First-principles data

Within HISS, Y₂NBi in P4/nmm (remark: without LO-TO splitting) is found to have a highest phonon wavenumber at q = 0 (without LO–TO splitting) of 525 cm⁻¹. Within LAK, La₂NbAsO₈ in I-4m2 (-1% biaxial strain in the (100) plane) is found to have a calculated band gap E_g of 5.00 eV. La₄Se₃O₄ in Amm2 (-0.8% biaxial strain in the (010) plane) was studied in r²SCAN+D3(BJ), where its calculated band gap E_g equals 1.59 eV. Measurements on unstrained La4Se3O4 (Amm2) find a band gap of 1.9 eV (powder, diffuse reflectance). BaNbP₂O₈ in C2/m was studied in DFT-PBEsol, where its incompressibility equals 60 GPa. Within hybrid DFT (HSE06), V₃Mn in P4/mmm is found to have an incompressibility of 234 GPa. Within PET-OMat-S (machine-learned potential), Cr₂Sn₃Ge in Amm2 is found to have an incompressibility of 125 GPa. Within DFT-PBEsol, MgCd₃S₃Se in P3m1 (+1.2% biaxial strain in the (0001) plane) is found to have a strain energy of 1.983 meV per atom and a mean in-plane stress σ_∥ (positive = tensile) of 1.052 GPa. LaAuSe₂ in C2/m (-3% biaxial strain in the (001) plane) was studied in M05-2X, where its calculated band gap E_g equals 4.09 eV. PtI₂Br₂ in P2/m was studied in rVV10, where its first-shell ⟨d⟩ at the I site equals 2.754 Å. Within DFT (r2SCAN), TiAg₂ in P6/mmm is found to have an incompressibility of 122 GPa. Ca₂Au₂AsP in P3m1 (+5.4% shear strain between [0001] and [11-20]) was studied in CAM-B3LYP, where its strain energy equals 5.123 meV per atom and its τ_shear equals 1.359 GPa. Within DFT (LDA), Ru₄GeSi in P4/mmm is found to have a density of states within about 0.2 eV of the Fermi energy of 1.244 states/eV per atom.